Calculated properties

* delafossite ScCuO2 (R-3m, #166), +3% biaxial strain in the (11-20) plane: rigid-ion Morse (force field) volume 13 Å³/atom; vs measured: unstrained ScCuO2 (R-3m): volume = 12.75 Å³/atom (diffraction)
* GdKSe2 (R-3m, #166): PBEsol volume 29 Å³/atom